First-principles data

With WC, we obtain for cubic hafnium oxide (Fm-3m) a theoretical lowest direct band-gap energy E_dir of 4.020 eV. As measured, HfO2 (monoclinic, P21/c) has a smallest direct gap of 5.61 eV (powder, 300 K, diffuse reflectance).
Calculations on Re2Zn (I4/mmm) with PBE yield an electronic DOS in a window of about ±0.2 eV centered on the Fermi energy of 0.379 states/eV per atom and an average vF of 5.197 10⁵ m/s.
Calculations on BST50 (BaSrTi2O6) (Pm) (under 6 GPa) with r2SCAN yield a theoretical band gap of 2.40 eV. Measurements on Ba0.5Sr0.5TiO3 (alloy, Pm-3m) find an optical gap of 3.96 eV (film).
Calculations on WCd2ZnN4 (Pc) (under biaxial strain of +0.75% in the (001) plane) with r2SCAN yield a distance from W to its farthest first-shell neighbor of 1.892 Å and an ε⊥ (normal to the (001) plane) of -0.783 %.
With PBEsol, we obtain for TiHfSr2O6 (Pmm2) an a of 4.011 Å, a unit-cell parameter b of 7.933 Å, a cell length c of 4.058 Å, a theoretical density of 6.400 g/cm³ and an average nearest-neighbor distance ⟨dNN⟩ of 2.087 Å.
With PBE, we obtain for a 2D form of MoSeTe (biaxially strained in plane by +3.6%) a reciprocal of the direction-averaged inverse hole effective mass of 2.426 mₑ, a strain energy Es of 30.08 meV atom⁻¹ and a mean in-plane 2D stress (positive = tensile) of 3.631 N/m.
Calculations on Ti3Lu4O12 (R-3) with PBE0 yield a theoretical lowest direct band-gap energy E_dir of 4.996 eV.
With PBEsol, we obtain for SnZrPb2O6 (Cm) (under biaxial strain of -1.2% in the (001) plane) a distance from O to its farthest first-shell neighbor of 2.211 Å and an ε⊥ (normal to the (001) plane) of 1.180 %.
Calculations on Ge2Ga2Te5 (P-3m1) (under biaxial strain of +1% in the (0001) plane) with rev-vdW-DF2 yield an average volume per atom of 27.4 A^3/atom.
With Buckingham (force field), we obtain for rutile titanium dioxide (P4_2/mnm) (under biaxial strain of +2.4% in the (100) plane) a strain energy Es of 10.79 meV atom⁻¹ and a half-trace of the in-plane stress tensor (compression negative) of 6.965 GPa.
With PBEsol, we obtain for zinc blende yttrium nitride a B0 of 119 GPa.
With LDA, we obtain for cubic barium zirconate (uniaxial strain ∥ [111]: +0.8%) an a of 4.166 Å, a theoretical density of 6.353 g/cm³, an average nearest-neighbor distance ⟨dNN⟩ of 2.253 Å, a shortest Zr nearest-neighbour distance of 2.083 Å, a distance from Zr to its farthest first-shell neighbor of 2.083 Å and a mean ε_trans of -0.224 %. As measured, unstrained BaZrO3 (Pm-3m) has a density of 6.26 g/cm³ (pycnometry). As measured, unstrained BaZrO3 (perovskite, Pm-3m) has a = 4.18 Å.
Calculations on CoFe2MnGe2 (P3m1) with PBEsol yield an average volume per atom of 11.3 A^3/atom.
Calculations on CsLiSnN2 (P-4m2) with r²SCAN+rVV10 (remark: doubtful) yield a reciprocal of the direction-averaged inverse hole effective mass of 1.579 mₑ.
With r2SCAN, we obtain for AlWMo2 (P2/m) (-0.8% biaxial strain in the (100) plane) an electronic DOS in a window of about ±0.2 eV centered on the Fermi energy of 0.640 states/eV per atom, an average vF of 4.350 10⁵ m/s, a strain energy Es of 3.008 meV atom⁻¹ and a half-trace of the in-plane stress tensor (compression negative) of -3.623 GPa.
With PBE, we obtain for SnZn4GeSi2N8 (P1) (uniaxial [100] strain of -3%, laterally clamped) an average nearest-neighbor distance ⟨dNN⟩ of 1.852 Å, a shortest Sn nearest-neighbour distance of 2.018 Å and a distance from Sn to its farthest first-shell neighbor of 2.059 Å.